{"compound": "C5H4Br2OS2", "space_group": "C2/c", "system": "at 4 GPa", "method": "rVV10", "volume per atom [Å³/atom]": 12.6, "experiment": "C5H4Br2OS2 (C2/c) at ambient pressure: volume = 15.00 Å³/atom (100 K, diffraction)"}
{"compound": "B2 ScP", "method": "rSCAN", "formation energy per atom [eV/atom]": -1.07, "experiment": "ScP (Fm-3m): formation enthalpy = -343 kJ/mol (298 K, Knudsen effusion at 1767-2209 K)"}
{"compound": "Pd2Ba2SeS3", "space_group": "C2, no. 5", "method": "HLE16", "computed Eg [eV]": 0.68}
{"compound": "SnIr2LaSi", "space_group": "I4mm, no. 107", "method": "LAK", "average DOS within approximately ±0.2 eV of the Fermi level [states/eV per atom]": 0.303}
{"compound": "SnSr2O4", "space_group": "P42/ncm, no. 138", "system": "+1.2% biaxial strain in the (001) plane", "method": "DFT-PBEsol", "computed minimum vertical band gap [eV]": 2.811, "experiment": "unstrained SnSr2O4 (Cmce): optical gap = 4.6 eV (roughly, at an unstated temperature, by optical absorption)"}
{"compound": "MnTaV6", "space_group": "Cmmm, no. 65", "method": "DFT-r2SCAN", "volume per atom [Å³/atom]": 13.5}
{"compound": "ScSi2", "space_group": "Cmcm, no. 63", "system": "on the lattice of ScGe2", "method": "GAM", "remark": "doubtful: it relaxed to a cell whose proportions differ from the given one's by over 8%", "average DOS within approximately ±0.2 eV of the Fermi level [states/eV per atom]": 0.415}
{"compound": "Cd2Si2Sb3P", "space_group": "C2, no. 5", "method": "PET-MAD-S 1.6 (machine-learned potential)", "frequency of the lowest Γ-point optical mode (negative values denote imaginary frequencies) [cm-1]": 43.34}
{"compound": "CaIrO3-type Al2O3", "method": "DFT-HSE06", "volume per atom [Å³/atom]": 8.1, "experiment": "Al2O3 (R-3c): volume = 8.50 Å³/atom (diffraction)"}
{"compound": "MgTiAg4", "space_group": "Cmmm", "method": "EAM (force field)", "volume per atom [Å³/atom]": 18.3}
{"compound": "fcc Ar", "space_group": "Fm-3m, no. 225", "system": "at 1.5 GPa", "method": "sX-LDA", "computed Eg [eV]": 9.87, "experiment": "Ar (fcc, Fm-3m) at ambient pressure: band gap = 14.19 eV"}
{"compound": "NiAl3Zr2", "space_group": "R-3m, no. 166", "method": "r2SCAN+rVV10", "formation energy per atom [eV/atom]": -0.63}
{"compound": "AlIn4Ca5", "space_group": "P4/mmm, no. 123", "method": "DFT-PBEsol", "average DOS within approximately ±0.2 eV of the Fermi level [states/eV per atom]": 0.452, "modulus of rigidity (Hill average) [GPa]": 23.47, "aggregate Young's modulus Y (VRH) [GPa]": 58.63, "C11 [GPa]": 51.90, "C12 [GPa]": 33.04, "C13 [GPa]": 32.40}
{"compound": "WMoPd4", "space_group": "P4/mmm", "method": "MACE-MPA-0 (machine-learned potential)", "volume per atom [Å³/atom]": 15.5}
{"compound": "TiSiC2", "space_group": "P63mc, no. 186", "method": "DFT (LDA)", "conduction-band effective mass [mₑ]": 0.66}
{"compound": "PbHf5Se8", "space_group": "C2/m, no. 12", "method": "DFT-HSE06", "remark": "doubtful: it includes the strain energy of another functional's geometry", "formation energy per atom [eV/atom]": -1.13}
{"compound": "AgCl", "space_group": "R3m", "method": "DFT-PBEsol", "C13 [GPa]": 36.80, "C33 [GPa]": 41.29, "C44 [GPa]": 1.99, "isotropic Poisson ratio (VRH)": 0.472, "longitudinal acoustic velocity (polycrystalline average) [km s⁻¹]": 3.009, "vt (polycrystal) [km s⁻¹]": 0.693, "experiment": "AgCl (cerargyrite, Fm-3m): Poisson's ratio = 0.41; AgCl (rock salt, Fm-3m): longitudinal speed of sound = 3.114 km/s (295 K, Hill average of single-crystal elastic constants, ultrasonic pulse), transverse speed of sound = 1.194 km/s (293 K, Hill average of single-crystal constants, ultrasonic pulse)"}
{"compound": "Ti6O", "space_group": "P-31c, no. 163", "system": "-2% biaxial strain in the (0001) plane", "method": "r2SCAN-L", "average DOS within approximately ±0.4 eV of the Fermi level [states/eV per atom]": 0.798}
{"compound": "Li9BiSb2", "space_group": "Immm", "system": "-0.75% biaxial strain in the (001) plane", "method": "DFT-PBEsol", "volume per atom [Å³/atom]": 17.3}
{"compound": "InB3N2P2", "system": "sheet", "method": "PET-OMat-S (machine-learned potential)", "average in-plane Young's modulus Y2D [N/m]": 95.70}
{"compound": "V2S5", "space_group": "P21/m, no. 11", "method": "HSE06+D3(BJ)", "remark": "doubtful", "computed minimum vertical band gap [eV]": 0.448}
{"compound": "NbMoHf", "space_group": "I4mm, no. 107", "method": "DFT-r2SCAN", "formation energy per atom [eV/atom]": -0.06}
{"compound": "La2ZrScGa4", "space_group": "P4/mmm", "method": "mTASK", "average DOS within approximately ±0.2 eV of the Fermi level [states/eV per atom]": 0.546}
{"compound": "SnTiMg4O8", "space_group": "P-1, no. 2", "method": "r2SCAN-L", "computed minimum vertical band gap [eV]": 2.781}
{"compound": "PdY8", "space_group": "P-62m, no. 189", "system": "-2.4% biaxial strain in the (0001) plane", "method": "SCAN", "computed Eg [eV]": 0.00}
{"compound": "NiPdCaSrAs4", "space_group": "P1, no. 1", "system": "+1% uniaxial strain along [100]", "method": "MS-PBEl", "average DOS within approximately ±0.4 eV of the Fermi level [states/eV per atom]": 0.371}
{"compound": "IrMn4Ta5", "space_group": "P4/mmm, no. 123", "system": "+2.4% uniaxial strain along [110]", "method": "vdW-DF2", "average DOS within approximately ±0.2 eV of the Fermi level [states/eV per atom]": 0.688}
{"compound": "SnAl2GaLa2", "space_group": "Ama2, no. 40", "method": "PET-MAD-S 1.6 (machine-learned potential)", "highest phonon frequency at q = 0 for the cell used in the calculation [cm-1]": 313.9, "energy difference ΔE with respect to the P-6m2 arrangement having 25% dissimilar-atom pairs [meV atom⁻¹]": -27.31}
{"compound": "WYP3", "space_group": "Cmcm, no. 63", "method": "DFT-PBEsol", "volume per atom [Å³/atom]": 27.3}
{"compound": "VRbN2", "space_group": "Fd-3m, no. 227", "method": "DFT-HSE06", "computed Eg [eV]": 1.31}
{"compound": "Pt3CoFe2", "space_group": "Cmmm, no. 65", "method": "PBEsol+DMFT", "largest screened d-shell local moment in the paramagnetic phase [μ_B]": 2.746, "max. d-shell μ_inst [μ_B]": 2.927}
{"compound": "Sc2InGaO6", "space_group": "R-3", "system": "R-3 order with 33% unlike pairs", "method": "MACE-MPA-0 (machine-learned potential)", "energy difference ΔE with respect to the R-3 arrangement having 67% dissimilar-atom pairs [meV atom⁻¹]": -36.33}